{"compound": "magnesium chromate (MgCrO4)", "space_group": "P21/c, No. 14", "system": "using the MgMoO4 cell parameters", "method": "r²SCAN+rVV10", "calculated direct band gap [eV]": 3.045}
{"compound": "sodium selenate (Na2SeO4)", "space_group": "I-42m, No. 121", "method": "DFT (r2SCAN)", "atomic volume [Å^3/atom]": 17.4, "experiment": "Na2SeO4 (Fddd): volume = 13.94 Å³/atom (diffraction)"}
{"compound": "Nb2S", "space_group": "P4/nmm, No. 129", "system": "uniaxially strained by +1% along [110]", "method": "GFN1-xTB (tight binding)", "remark": "doubtful: it relaxed to a cell whose proportions differ from the given one's by over 8%", "wavenumber of the lowest-lying optical phonon at the Brillouin zone centre (negative if imaginary) [cm-1]": 38.93}
{"compound": "In2Zn2Ag2Te3Se3", "space_group": "P1, No. 1", "method": "r²SCAN+D4+SOC", "remark": "doubtful: the gap is so narrow that the bands may be inverted", "electron band mass [m₀]": 0.06}
{"compound": "Al2ScIn2N5", "space_group": "R3m, No. 160", "method": "MACE-MPA-0 (machine-learned potential)", "heat of formation [eV/atom]": -0.77}
{"compound": "CuIrBa2", "space_group": "R3m, No. 160", "system": "(0001) plane strained biaxially by +0.75%", "method": "DFT (PBEsol)", "wavenumber of the lowest-lying optical phonon at the Brillouin zone centre (negative if imaginary) [cm-1]": 58.02}
{"compound": "InCuSn2", "space_group": "P4/mmm, No. 123", "method": "DFT (r2SCAN)", "atomic volume [Å^3/atom]": 22.7}
{"compound": "SnAgSb2", "space_group": "Cmmm, No. 65", "method": "DFT (PBEsol)", "wavenumber of the lowest-lying optical phonon at the Brillouin zone centre (negative if imaginary) [cm-1]": 48.88}
{"compound": "Ba2HgO2Cl2", "space_group": "C2/m", "method": "DFT (PBEsol)", "remark": "without LO-TO splitting", "highest-frequency Γ mode without LO–TO splitting [cm-1]": 597}
{"compound": "Ti3WAl2", "space_group": "P4/mmm", "method": "BLYP", "atomic volume [Å^3/atom]": 16.8}
{"compound": "InTlSr2BrCl5", "space_group": "P1, No. 1", "method": "vdW-DF-cx", "atomic volume [Å^3/atom]": 33.5}
{"compound": "ZrHf2Se2Te4", "space_group": "P3m1, No. 156", "system": "uniaxially strained by +1.6% along [11-20], zero transverse strain", "method": "DFT (LDA)", "calculated Eg [eV]": 0.00}